Simulation summary

Q: What does PET-OMAD-S (machine-learned potential) give for rhombohedral InCuSTe (space group R3m)?
A: The V/N is 26 Å^3/atom.

Q: What does DFT (PBE) give for stishovite (SiO2) (space group P42/mnm)?
A: The length of lattice vector a is 4.236 Å and the lattice parameter c is 2.690 Å.
When it is measured, a = 4.18, c = 2.66 Å (stishovite, 298 K).

Q: What does PET-OMat-S (machine-learned potential) give for an arsenic dopant on a tellurium site (As_Te) in tetragonal TaTeF₂ (space group P4/mmm) (1 in 8)?
A: The substitution energy E_sub is 0.4 eV.

Q: What does r2SCAN+rVV10 give for a nanosheet of monoclinic ordered In₀.₅Ga₀.₅Se (space group Cm) (1 layer)?
A: The cleavage energy is 0.3 J/m^2.

Task: estimate the r2SCAN meta-GGA result for rock-salt LaAs(110) (15.3 Å film).
Answer: DOS within ~0.2 eV of E_F 0.163 states/eV per atom

Q: What does DFT (PBE) give for rhombohedral Ge₃C(112̄0) (space group R3m) (3.6 Å film)?
A: The calculated bandgap energy is 0.5 eV.

Task: estimate the DFT (PBEsol) result for rhombohedral ordered AlP₀.₂As₀.₈(112̄0) (space group R3m) (8.0 Å film).
Answer: mean nearest-neighbor separation 2.409 Å, slab thickness between the outermost nuclei 6.555 Å and closest atom–atom distance 2.326 Å

Q: What does DFT (PBE) give for orthorhombic TiTaO₄(010) (space group Cmmm) (10.2 Å film)?
A: The DOS within ~0.2 eV of E_F is 0.433 states/eV per atom, the near-E_F spin polarization is 78.56 % and the largest single-site spin moment (m_max) is 0.595 μ_B.

Q: What does r2SCAN+rVV10 give for hexagonal TiAs(112̄0) (space group P6₃/mmc) (9.1 Å film)?
A: The WF is 4.3 eV.

Task: estimate the LAK result for rhombohedral ordered PbS₀.₅Te₀.₅(112̄0) (space group R3̄m) (8.9 Å film) (remark: doubtful: it includes the strain energy of another functional's geometry).
Answer: surface energy σ 0.2 J/m^2

Q: What does MACE-MPA-0 (machine-learned potential) give for trigonal B₆P₅N (space group P31m)?
A: The Voigt–Reuss–Hill shear modulus is 96.45 GPa, the polycrystalline Young's modulus (Hill) is 239.6 GPa, the maximum phonon frequency at Γ (simulation cell) is 557.9 1/cm, the mixing enthalpy with respect to P63mc BN and P63mc BP is 211.5 meV per atom, the isotropic Poisson ratio (VRH) is 0.242 and the empirical Vickers hardness estimate is 14.56 GPa.

Task: estimate the DFT (PBE) result for monoclinic Al₅GaPAs₅ (space group Pm).
Answer: V/N 23 Å^3/atom

Q: What does SevenNet-0+D3(BJ) (machine-learned potential) give for monoclinic Hg₄K₃CsSb₄ (space group P2/m)?
A: The formation energy is -0.4 eV/atom.

Q: What does SevenNet-0 (machine-learned potential) give for Co2ZrSi2 (space group I4/mmm)?
A: The formation energy is -0.8 eV/atom.

Q: What does r2SCAN meta-GGA give for cubic Te(111) (space group Pm3̄m) (14.5 Å film) (remark: doubtful)?
A: The DOS within ~0.2 eV of E_F is 0.529 states/eV per atom.

Task: estimate the DFT (PBEsol) result for RuNiAl2 (space group P4/mmm).
Answer: lowest zone-center optical phonon frequency (negative if imaginary) 167.0 1/cm

Q: What does DFT (PBEsol) give for a film, in (110) orientation, of KF (about 11 Å thick, with Na for the outermost K)?
A: The mean nearest-neighbor separation is 2.443 Å, the thickness excluding van der Waals radii is 8.839 Å and the nearest-neighbour distance from a substitution site to the rest of the slab is 2.280 Å.

Q: What does DFT (PBEsol) give for a cadmium dopant on an aluminum site (Cd_Al) (site 1 of 4) in orthorhombic ordered Ga₀.₁₂₅Al₀.₈₇₅N (space group Cmmm) (1 in 14)?
A: The calculated largest energy gap near the Fermi level is 2.526 eV and the calculated E_LUMO − E_HOMO is 0.000 eV.

Q: What does DFT (PBEsol) give for a silicon dopant on a gallium site (Si_Ga) (site 1 of 3) in trigonal AlGa₃N₃P (space group P3m1) (16.7% Si)?
A: The DOS within ~0.4 eV of E_F is 0.131 states/eV per atom.

Task: estimate the PET-MAD-S 1.6 (machine-learned potential) result for orthorhombic ordered RuP₀.₅As₀.₅ (space group Pmn2₁).
Answer: lowest zone-center optical phonon frequency (negative if imaginary) 94.33 1/cm

Q: What does DFT (PBE) give for a silver dopant on a bismuth site (Ag_Bi) in cubic BiPtGd (space group F4̄3m) (1 in 8)?
A: The net spin magnetization integrated over the cell is 56 μ_B and the largest single-site spin moment (m_max) is 6.804 μ_B.

Task: estimate the rev-vdW-DF2 result for a nanosheet of tetragonal FeMnSe₂ (space group P4̄m2) (2 layers).
Answer: net spin moment 0.6 μB per atom

Q: What does optB88-vdW give for monoclinic Ti₂Hf₂N₄Br₃Cl (space group Pm)?
A: The V/N is 19 Å^3/atom.

Q: What does DFT (PBEsol) give for a barium dopant on a lead site (Ba_Pb) in tetragonal TiPbO₃ (1 in 6)?
A: The length of lattice vector a is 3.887 Å and the average bond length at the dopant site (8 nearest neighbors) is 2.751 Å.

Task: estimate the PBEsol+D3(BJ) result for cubic ordered CdSe₀.₇₅S₀.₂₅ (space group P4̄3m).
Answer: V/N 27 Å^3/atom

Q: What does rev-vdW-DF2 give for Fe substituting for W in WPtS3Te (space group P3m1) (1 in 4)?
A: The length of lattice vector a is 3.389 Å, the lattice parameter c is 12.16 Å, the average bond length at the dopant site (6 nearest neighbors) is 2.514 Å and the change in average atomic volume is -1.266 %.

Task: estimate the DFT (PBEsol) result for rhombohedral Ga₂InScO₆ (space group R3).
Answer: direction-averaged optical dielectric constant 4.677, n_∞ (orientational average) 2.163 and optical anisotropy Δn (n_e − n_o) -0.062

Q: What does DFT (PBEsol) give for trigonal Zn₄CdMg₃O₈ (space group P3m1)?
A: The m_h* (harmonic average over directions) is 0.642 mₑ and the mixing enthalpy with respect to P3m1 CdZnO₂ and P3m1 MgZnO₂ is -1.472 meV per atom.

Task: estimate the DFT (PBEsol) result for a nanosheet of In₂Sb₆Se₆Te₅S.
Answer: alloy formation energy referenced to the corresponding InSb₃Se₃Te₃ and InSb₃Se₃S₃ sheets 13.25 meV per atom

Q: What does PET-OMat-S+D3(BJ) (machine-learned potential) give for Bi4Se5Te (space group C2/m)?
A: The V/N is 29 Å^3/atom.

Q: What does DFT (PBEsol) give for orthorhombic Al₁₀GaInAs₁₂ (space group Amm2) (remark: doubtful)?
A: The CBM effective mass is 0.32 mₑ.

Q: What does DFT (PBEsol) give for Pb2SSe (space group R-3m) (remark: doubtful: the gap is so narrow that the bands may be crossed or inverted)?
A: The calculated bandgap energy is 0.1 eV.
In experiments on PbS0.5Se0.5 (alloy, Fm-3m), the band gap is 0.33 eV (300 K).